Q: What does DFT-PBEsol give for a neutral Ru monovacancy in RuNiSi2 (P21, No. 4) (32-atom supercell, referenced to the pure elements) (remark: doubtful: it includes the strain energy of another functional's geometry)?
A: The formation energy E_f is 2.2 eV.

Q: What does DFT-PBE give for the FeRh2Sb (100) surface (I4/mmm, No. 139) (4.0 Å slab)?
A: The ⟨dNN⟩ is 2.598 Å, the separation of the film's two opposite outermost atomic planes is 2.663 Å and the shortest interatomic distance is 2.565 Å.

Experimentally, TiO2 (P42/mnm) has a volume of 10.41 Å³/atom (diffraction).
Task: estimate the DFT-r2SCAN result for rutile (titanium dioxide).
Answer: volume per atom 10 A^3/atom

Task: estimate the DFT-r2SCAN result for a neutral N monovacancy in HfZrCN (P3m1, No. 156) (supercell of 36 atoms).
Answer: density of states within about 0.4 eV of the Fermi energy 0.295 states/eV per atom

Q: What does DFT (LDA) give for a two-dimensional structure of MoSSe (P63mc, No. 186) (1-layer)?
A: The average electron effective mass is 0.54 m_e.

Task: estimate the PET-OMat-S (machine-learned potential) result for the (001) surface plane of clausthalite (lead selenide) (12.3 Å slab).
Answer: surface energy 0.1 J/m^2

Q: What does LAK give for a Mo substitutional on W in TaW (Cmmm, No. 65) (x_Mo = 12.5%)?
A: The density of states within about 0.4 eV of the Fermi energy is 0.703 states/eV per atom.

Task: estimate the PET-OMat-S (machine-learned potential) result for Cs2MgTiBr6 (P-3m1, No. 164) (remark: doubtful: the cell and its end members may not have kept one structure).
Answer: ΔE_mix vs. P63/mmc CsTiBr3 and P63/mmc CsMgBr3 16.66 meV atom⁻¹